* Bi6Cu3S10I (Pnma): HSEsol computed band gap 1.4 eV
* B1 RbBr: GGA-PBE computed band gap 4.2 eV; vs experiment: band gap 7.4 eV (rocksalt)
* AlNa₃F₆ (P2₁/c, #14): r2SCAN+D4 computed band gap 8.0 eV
* Bi2Hg3S2Cl8 (C2/m), on the r2SCAN+rVV10 structure: G0W0 from r2SCAN computed band gap 4.6 eV; vs experiment: band gap 3.26 eV (optical measurement)
* In4Se3 (Pnnm): revTPSS computed band gap 0.1 eV; vs experiment: band gap 0.65 eV
* filled skutterudite Fe₄CeP₁₂, at the r²SCAN equilibrium geometry: CAM-B3LYP computed band gap 3.4 eV; vs experiment: band gap 0.13 eV (filled skutterudite, single crystal, fit to activated behaviour)
* In₂Te₃ (Imm2, #44): r2SCAN, corrected for spin-orbit coupling computed band gap 0.6 eV; vs experiment: In2Te3 (α, F-43m): band gap 1.2 eV (0 K)
* antifluorite Na₂Se (Fm3̄m, #225), geometry: r2SCAN-rVV10: CAM-B3LYP computed band gap 5.7 eV
* rock-salt LaP (Fm-3m): r2SCANh computed band gap 0.4 eV
* CsGeB3O7 (Pna21), on the r2SCAN structure: G0W0 from r2SCAN, plus r2SCAN's shift by spin-orbit coupling computed band gap 8.3 eV; vs experiment: band gap 5.76 eV
* monoclinic GaTe (C2/m, #12): HSE06+D3 computed band gap 1.5 eV; vs experiment: band gap 1.66 eV (298 K)
* B1 ZrC: revPBE computed band gap 0.0 eV
* VAgRb₂S₄ (Fddd, #70): vdW-DF3-opt2 computed band gap 1.3 eV
* LaSbS2Br2 (P21/c): PBE+D3 computed band gap 2.1 eV
* α-CdSO4 (Pmn21): HSE computed band gap 5.2 eV
* Ba₃P₃O₁₀Cl (Pca2₁, #29): r2SCAN0 computed band gap 8.2 eV